Computed values

Calculations on Ni2As (space group P4/nmm) with r2SCAN meta-GGA yield a formation energy per atom of -0.21 eV atom⁻¹. Calculations on NbVMo4 (space group Cmmm, orthorhombic) with BEEF-vdW yield a volume of 15.8 Å³/atom. With r2SCAN meta-GGA, we obtain for MgCd2Zn2S5 (space group Imm2, orthorhombic) (remark: without LO-TO splitting) a highest phonon wavenumber at q = 0 (without LO–TO splitting) of 390 cm⁻¹. With DFT (PBEsol), we obtain for Co4P4SeS3 (space group R3) an effective mass of electrons of 1.83 mₑ. With PET-OMAD-S (machine-learned potential), we obtain for Ta2NbSn2 (space group P4/mbm) a volume of 19.3 Å³/atom. Calculations on Cu2Au2Ag (space group C2/c, monoclinic) (-0.75% biaxial strain in the (001) plane) with HSE06 hybrid DFT yield a computed band gap Eg of 0.00 eV. With DFT-LDA, we obtain for CsK2AsO4 (space group I-42m, tetragonal) (at 5 GPa) a computed band gap Eg of 4.12 eV. With r2SCAN meta-GGA, we obtain for ordered Cs0.5Rb0.5Br (space group R-3m, rhombohedral) a formation energy per atom of -2.10 eV atom⁻¹. With r2SCAN meta-GGA, we obtain for strontium orthoplumbate (space group P2_1/m, monoclinic) (at 4 GPa) a volume of 17.2 Å³/atom. As measured, Sr2PbO4 (Pbam) at ambient pressure has a volume of 15.47 Å³/atom (diffraction). With PET-OMat-S (machine-learned potential), we obtain for TaV4W (space group F-43m, cubic) a formation energy per atom of -0.11 eV atom⁻¹. Calculations on NaLiO2 (space group P63/mmc) with r2SCAN meta-GGA yield a volume of 10.0 Å³/atom. Calculations on HfTi2GeO8 (space group Pmmm, orthorhombic) with r2SCAN meta-GGA yield a mass density of 6.118 g/cc, an average nearest-neighbor distance of 1.947 Å, a unit cell dimension a of 3.005 Å, a unit-cell parameter b of 6.545 Å, a c lattice constant of 6.553 Å and a mean distance d_avg of the 6 nearest atoms from the Ti site of 1.969 Å. With optB88-vdW, we obtain for Sr3STe2 (space group P-3m1, trigonal) a directionally averaged hole effective mass (harmonic mean) of 0.403 mₑ. Calculations on PbCO2Cl (space group C2/m, monoclinic) with DFT-LDA (remark: doubtful: it includes the strain energy of another functional's geometry) yield a formation energy per atom of -1.43 eV atom⁻¹. With DD-r2SCANH, we obtain for Cs2CaI4 (space group I4/mmm, tetragonal) a computed minimum vertical band gap of 6.439 eV. Calculations on CaSrGaSi (space group Amm2, orthorhombic) with HSE06 hybrid DFT (remark: doubtful) yield a ⟨vF⟩ of 5.133 10⁵ m/s. With r2SCAN meta-GGA, we obtain for Na2Li2BaP2 (space group R-3m, rhombohedral) a formation energy per atom of -0.82 eV atom⁻¹. With r2SCAN meta-GGA, we obtain for AgAl (space group Cmme) (remark: doubtful) a density of electronic states g(E) within roughly 0.2 eV on either side of the Fermi level of 0.232 states/eV per atom. Calculations on NiSi2 (space group Fm-3m) with r2SCAN meta-GGA yield a density of electronic states g(E) within roughly 0.2 eV on either side of the Fermi level of 0.272 states/eV per atom, a ⟨vF⟩ of 6.645 10⁵ m/s, an orientationally averaged unscreened plasma frequency of 5.316 eV and a ρ0λ averaged over transport directions of 13.96 10⁻¹⁶ Ω m². When NiSi2 (Fm-3m) is measured, the plasma energy is 4.6 eV (Drude fit to optical constants). With PBEsol+U, we obtain for LiCo2GaSe4 (space group I-42m, tetragonal) an effective mass of electrons of 1.84 mₑ. With DFT-LDA, we obtain for Rb2In2PbSn (space group P4mm, tetragonal) (+5.4% shear strain between [001] and [110]) a strain energy Es of 2.274 meV per atom and a shear stress σs of 0.416 GPa. Calculations on Y2ZnNi3 (space group R-3m, rhombohedral) with DFT (PBEsol) yield a volume of 15.5 Å³/atom. Calculations on CaNi2AgZn2 (space group P-3m1) with HSE03 yield a minimum optical phonon frequency ω_min at the Γ point (imaginary modes negative) of 85.77 cm⁻¹. Calculations on NiAg4 (space group I4/m) with mBEEF yield a volume of 15.9 Å³/atom. With r2SCAN meta-GGA, we obtain for ordered Hf0.5Zr0.5N (space group Pmma, orthorhombic) a density of electronic states g(E) within roughly 0.2 eV on either side of the Fermi level of 0.263 states/eV per atom. With HSE06 hybrid DFT, we obtain for Zr2InZn (space group P4/mmm, tetragonal) a minimum optical phonon frequency ω_min at the Γ point (imaginary modes negative) of 99.08 cm⁻¹. Calculations on hafnium monosilicide (space group Cmcm, orthorhombic) with HSE06 hybrid DFT yield a density of electronic states g(E) within roughly 0.2 eV on either side of the Fermi level of 0.208 states/eV per atom. Calculations on Cu2GeS2Se (space group Imm2, orthorhombic) (-1% biaxial strain in the (001) plane) with MACE-MPA-0 (machine-learned potential) yield a strain energy Es of 0.934 meV per atom and a mean in-plane stress (negative in compression) of -0.760 GPa. With r2SCAN meta-GGA, we obtain for HgGa2S2Se2 (space group C2, monoclinic) a shortest Se–neighbor distance in the first coordination shell of 2.413 Å and a maximum first-shell Se–neighbour separation r_max of 2.655 Å. Calculations on Ba2Cu (space group C2/m, monoclinic) with r2SCAN meta-GGA yield a unit cell dimension a of 5.659 Å, a unit-cell parameter b of 5.667 Å, a c lattice constant of 8.071 Å, a mass density of 4.632 g/cc, an average nearest-neighbor distance of 3.377 Å and an average distance d_avg from Cu to the 8 nearest atoms of 3.380 Å. Calculations on Rb2K3NaF6 (space group C2, monoclinic) with HSE06 hybrid DFT yield a computed band gap Eg of 7.08 eV. Calculations on ordered Cs1.5Rb0.5S (space group P-4m2, tetragonal) (at 1.5 GPa) with r2SCAN meta-GGA yield a minimum optical phonon frequency ω_min at the Γ point (imaginary modes negative) of 46.44 cm⁻¹, an average ε∞ of 3.332, an isotropically averaged refractive index n(λ → ∞) of 1.825 and a signed birefringence (nε − nω) of 0.000.